Calculated properties

Within PBEsol, rocksalt magnesium oxide (remark: without LO-TO splitting) is found to have an ω_max(Γ) of 388 1/cm. When it is measured, the highest zone-centre phonon is 396 cm⁻¹ (rocksalt, single crystal, 300 K, infrared spectroscopic ellipsometry).
copper molybdate-III (-1.5% biaxial strain in the (010) plane) was studied in PET-OMat-S (machine-learned potential) (remark: not the ground state; without LO-TO splitting), where its ω_max(Γ) equals 805 1/cm.
Cs2MoOF5 (I4mm) was studied in LDA (remark: without LO-TO splitting), where its ω_max(Γ) equals 953 1/cm.
Within PBEsol, Sr2K2NiO2S2 (I4/mmm) (remark: without LO-TO splitting) is found to have an ω_max(Γ) of 401 1/cm.
Within r2SCAN, In5As4Sb (R3m) (remark: without LO-TO splitting) is found to have an ω_max(Γ) of 223 1/cm.
Within PBEsol, Li3Tl2Br5 (C2/m) (+1% biaxial strain in the (001) plane) (remark: without LO-TO splitting) is found to have an ω_max(Γ) of 338 1/cm.
Within MACE-MPA-0 (machine-learned potential), ordered Ba0.5Sr0.5Mg (P4/mmm) (remark: without LO-TO splitting) is found to have an ω_max(Γ) of 156 1/cm.
InGaAlN3 (P3m1) was studied in PBEsol (remark: without LO-TO splitting), where its ω_max(Γ) equals 755 1/cm.
MgBiO3 (R-3) (+2% biaxial strain in the (10-10) plane, other dimensions held) was studied in PBEsol (remark: without LO-TO splitting), where its ω_max(Γ) equals 503 1/cm.
Within SevenNet-0 (machine-learned potential), mercury telluride (P4_2/mnm) (+1% biaxial strain in the (001) plane) (remark: without LO-TO splitting) is found to have an ω_max(Γ) of 123 1/cm. Experiment gives HgTe (zinc blende, F-43m) a highest zone-centre phonon of 116 cm⁻¹ (film, 1.5 K, resonant Raman scattering).
Within r2SCAN, ordered LaIn0.75Ga0.25 (R-3m) (remark: without LO-TO splitting) is found to have an ω_max(Γ) of 131 1/cm.
Within r2SCAN, CuCNS (P63mc) (remark: without LO-TO splitting) is found to have an ω_max(Γ) of 2207 1/cm. Measurements on CuCNS (3-layer polytype, R3m) find a highest zone-centre phonon of 2173 cm⁻¹ (powder, Raman).